Calculated properties

* Ti2Ge [P4/nmm], (001) surface, 14.2 Å film: HSE06 (remark: doubtful: it includes the strain energy of another functional's geometry) surface energy σ 1.56 J m-2
* ordered MoSe0.5Te1.5 [#12], sheet, 1 layer thick: HSE12 computed minimum direct energy gap 1.736 eV
* Ni4Pt3 [#160]: PBEsol electronic DOS in a window of about ±0.4 eV centered on the Fermi energy 1.467 states/eV per atom, spin polarisation near the Fermi level -52.04 %, maximum local spin moment 0.804 Bohr magnetons
* TiZrHfTeSe5 [#8]: optPBE-vdW (remark: doubtful: it includes the strain energy of another functional's geometry) enthalpy of mixing ΔH_mix from the Cm end members HfZrTiTe6 and HfZrTiSe6 7.294 meV per atom
* CuIrLa [#12], neutral Ir vacancy defect, 36-atom supercell, referenced to the pure elements: SevenNet-0 (machine-learned potential) formation enthalpy 1.68 eV
* PdCa3Ba, (10-10) film, ≈14-Å-thick layer with the outermost Ba substituted by La, indices in the ordered crystal's lattice basis: r2SCAN workfunction 2.95 eV
* SnAg5Mg4(110) surface [#123], slab thickness = 9.6 Å: r²SCAN+D3(BJ)-ATM workfunction 4.11 eV
* zircon-type LuVO4 [I41/amd], S substituting for O, 1 in 24: DD-RSH-CAM computed largest energy gap near the Fermi level 4.822 eV, computed occupied-unoccupied gap 4.822 eV [observed: undoped LuVO4 (I41/amd): band gap = 3.76 eV (optical absorption)]